Simulation summary

At the r²SCAN level, Au4InSb3 [Cmmm] shows an atomic volume of 23 Å³/atom.
At the r²SCAN level, CoPtCu<sub>5</sub> [R3m, #160] shows a formation enthalpy of 0.0 eV atom⁻¹.
At the r²SCAN+D3(BJ) level, Ge<sub>3</sub>S<sub>4</sub>Te<sub>2</sub> [C2/m, #12] shows a mean first-shell distance at the Ge site of 2.511 angstrom.
At the TASK level, cadmium metaborate (CdB<sub>2</sub>O<sub>4</sub>) [I4/m, #87] (-3.6% uniaxial strain along [001]) shows a theoretical smallest valence-to-conduction band gap at the same k-point of 5.198 eV.
At the GGA-PBEsol level, AgAuN<sub>2</sub>O<sub>6</sub> [P2, #3] (at 8 GPa) shows a cell parameter a of 3.971 angstrom, a lattice parameter b of 4.762 angstrom, a unit-cell edge length c of 6.057 angstrom, a crystal density of 6.218 g cm⁻³, an avg. NN distance r<sub>NN</sub> of 1.463 angstrom and a shortest bond length from N to its first coordination sphere of 1.262 angstrom.
According to PBE0@PBE, an atomically thin sheet of Sn<sub>2</sub>SSe (+0.75% biaxial strain in its plane) has a theoretical energy band gap of 1.9 eV.
According to r²SCAN, LaCo<sub>2</sub>B<sub>2</sub> [I4/mmm, #139] (+1.5% uniaxial strain along [001]) has an average lateral strain of -0.300 %.
According to HSE, Pd<sub>4</sub>AuNiSn<sub>4</sub> [Pm, #6] has an atomic volume of 19 Å³/atom.
According to MGGAC, Fe3Ni2 [P4/mmm] has a net spin moment of 2.0 μB/atom. In experiments on Fe0.6Ni0.4 (alloy, Fm-3m), the saturation moment per atom is 1.78 μB (magnetisation).
At the r²SCAN level, Ag<sub>5</sub>In<sub>4</sub> [I4/mmm, #139] (remark: doubtful: it includes the strain energy of another functional's geometry) shows a formation enthalpy of 0.0 eV atom⁻¹.
According to PBEsol+DMFT, YMnCoGe<sub>2</sub> [I-4m2, #119] has a maximum PM-phase persistent d-shell moment of 2.326 μB and a max. instantaneous d moment of 2.814 μB.
According to GGA-PBEsol, La<sub>2</sub>Bi [I4/mmm, #139] has a theoretical energy band gap of 0.0 eV.
At the HSE level, SnPb<sub>2</sub>TeO<sub>4</sub>Br<sub>2</sub> [Amm2, #38] (+2.4% biaxial strain in the (100) plane, other dimensions held) shows an avg. NN distance r<sub>NN</sub> of 2.391 angstrom, a shortest bond length from Te to its first coordination sphere of 1.997 angstrom and a longest Te–X distance (X = first-shell neighbor) of 1.997 angstrom.
According to vdW-DF-cx, Pd<sub>5</sub>In [Cmmm, #65] (+1.2% shear strain between [010] and [100]) has an electronic DOS in a window of about ±0.2 eV centered on the Fermi energy of 0.900 states/eV per atom.
At the HSE level, barium magnesium tantalate (Ba<sub>3</sub>MgTa<sub>2</sub>O<sub>9</sub>) [P-3m1, #164] (at 9 GPa) shows a cell parameter a of 5.668 angstrom, a unit-cell edge length c of 6.968 angstrom, a crystal density of 8.072 g cm⁻³, an avg. NN distance r<sub>NN</sub> of 2.131 angstrom, a shortest bond length from Ba to its first coordination sphere of 2.823 angstrom and a longest Ba–X distance (X = first-shell neighbor) of 2.865 angstrom. When Ba3MgTa2O9 (perovskite, P-3m1) at ambient pressure is measured, a = 5.774, c = 7.095 Å (ceramic) and the density is 7.637 g/cm³ (theoretical density from lattice constants).
According to LDA, HfAgGe<sub>2</sub> [P4/nmm, #129] has an electronic DOS in a window of about ±0.2 eV centered on the Fermi energy of 0.385 states/eV per atom.